Simulation summary

crystal	space group	system	observed	theory	remark	result
AlB2-type MgB2	-	-3% strain applied along the [11-20] axis	unstrained MgB2 (P6/mmm): volume 9.68 Å³/atom (diffraction)	DFT (LDA)	-	mean atomic volume 9.1 Å^3/atom
monoclinic Al2HF5	C2	-	-	DFT (PBEsol)	-	bulk elastic modulus 35 GPa
tetragonal MgYScNi2	I-4m2	-	-	HISS	-	N(E) within ~0.2 eV of EF 0.535 states/eV per atom
Ba4N2HCl	R-3m	-	-	hybrid DFT (HSE06)	-	calculated direct gap Eg,dir 2.047 eV; directionally averaged hole effective mass (harmonic mean) 1.534 m_0; G_VRH 19.95 GPa; E_VRH 51.06 GPa; elastic stiffness c11 69.39 GPa; elastic stiffness c12 28.42 GPa
tetragonal NaScGeO4	I-4	-	-	r2SCAN+rVV10	-	mean atomic volume 15.8 Å^3/atom
rhombohedral WNbC2	R3m	-	-	MS2	doubtful: it includes the strain energy of another functional's geometry	enthalpy of formation -0.17 eV per atom
AlBN2	Cm	at 1.5 GPa	-	r2SCAN+rVV10	-	maximum distance from N to its first-shell neighbors 1.506 Å; volumetric change -0.676 %
cubic MgPd2Sn	Fm-3m	-	-	DFT (r2SCAN)	-	enthalpy of formation -0.67 eV per atom
monoclinic Ga3Al2AsN2P2	Cm	-	-	PET-OMAD-S (machine-learned potential)	-	Debye temperature from elastic wave velocities 470.4 K
monoclinic ordered Zr0.5Ti0.5Te2	P2/m	+5.4% [010]/[100] shear strain	-	PBEsol+DMFT	-	largest persistent d-electron local moment in the paramagnet 0.100 μB; largest instantaneous d-shell magnetic moment 1.534 μB; m*/m_band 1.096
orthorhombic Li2CsCl3	Immm	-	-	hybrid DFT (HSE06)	-	calculated bandgap 6.66 eV
HfCrSi2C4	P3m1	-	-	DFT (PBEsol)	-	enthalpy of formation 0.08 eV per atom
CsLiHfBr4Cl2	C2	-	-	DFT (PBEsol)	-	mean atomic volume 34.6 Å^3/atom
trigonal CaHg2ZnS4	P3m1	-	-	DFT (PBEsol)	without LO-TO splitting	highest phonon wavenumber at q = 0 (without LO–TO splitting) 326 1/cm
ScInAlN3	P3m1	-2.25% uniaxial strain along [1-100], other dimensions held	-	DFT (r2SCAN)	-	mean nearest-neighbor separation 2.141 Å; smallest first-neighbour distance of aluminum 2.065 Å; maximum distance from Al to its first-shell neighbors 2.129 Å
hexagonal WNbGe2	P-6m2	-	-	DFT (PBEsol)	-	lowest ω_opt(Γ) (< 0 if imaginary) 137.3 1/cm
tetragonal ZrNbSn	I4/mmm	-	-	DFT (PBEsol)	-	mean atomic volume 20.6 Å^3/atom
cubic Zn3GeN	Pm-3m	-	-	hybrid DFT (HSE06)	-	N(E) within ~0.2 eV of EF 0.405 states/eV per atom
monoclinic BiPTe2I2	Pm	-	-	r2SCAN+D3(BJ)	-	enthalpy of formation -0.28 eV per atom
monoclinic MoMn5	C2/m	-	-	vdW-DF-cx	doubtful: it includes the strain energy of another functional's geometry	enthalpy of formation 0.12 eV per atom
wurtzite GaAs	-	-	GaAs (P63mc): highest zone-centre phonon 267 cm⁻¹ (nanostructure, Raman scattering at room temperature)	DFT (PBEsol)	without LO-TO splitting	highest phonon wavenumber at q = 0 (without LO–TO splitting) 263 1/cm
CdCo2P2	I4/mmm	+0.75% biaxial strain in the (100) plane	-	DFT (PBEsol)	-	N(E) within ~0.2 eV of EF 0.611 states/eV per atom; strain energy 1.182 meV atom⁻¹; average in-plane stress (tensile positive) 1.940 GPa
tetragonal YTi2Ga4	I4/mmm	-	-	hybrid DFT (HSE06)	-	calculated bandgap 0.00 eV
tetragonal Zr2N2S	I4/mmm	-	-	WC	-	lowest ω_opt(Γ) (< 0 if imaginary) -42.93 1/cm
rhombohedral ordered Ga0.25Al0.75N	R3m	at 12 GPa	Ga0.25Al0.75N (alloy, wurtzite, P63mc): band gap 5.25 eV (film, 300 K, deep-UV photoluminescence)	vdW-DF-C09	-	calculated direct gap Eg,dir 3.647 eV
triclinic BiS2	P-1	-	-	RPA@r2SCAN	doubtful: it includes the strain energy of another functional's geometry	enthalpy of formation -0.38 eV per atom
zinc-blende Sn0.5Ge0.5	-	-2.25% equibiaxial strain in (110), other strain components zero	-	DFT (PBEsol)	-	N(E) within ~0.2 eV of EF 0.034 states/eV per atom; strain energy 12.88 meV atom⁻¹; average in-plane stress (tensile positive) -3.211 GPa
chalcopyrite ZnSnN2	I-42d	+1% biaxial strain in the (001) plane	-	r2SCAN+D3(BJ)	-	strain energy 1.378 meV atom⁻¹; average in-plane stress (tensile positive) 1.636 GPa
cubic SiN2	Pa-3	uniaxially strained by +2% along [111], zero transverse strain	-	DFT (PBEsol)	-	calculated bandgap 4.76 eV
BaSrCaF6	Imm2	-	-	SevenNet-0 (machine-learned potential)	-	isotropic aggregate VS 2.446 km s⁻¹; Debye temperature from elastic wave velocities 316.8 K
orthorhombic ordered In0.25Ga0.75As	Pmm2	biaxially strained by -0.5% in the (010) plane	-	DFT (PBEsol)	without LO-TO splitting	highest phonon wavenumber at q = 0 (without LO–TO splitting) 263 1/cm
monoclinic Ca2LaSe3	C2/m	-	-	PET-OMAD-S (machine-learned potential)	-	mean atomic volume 26.0 Å^3/atom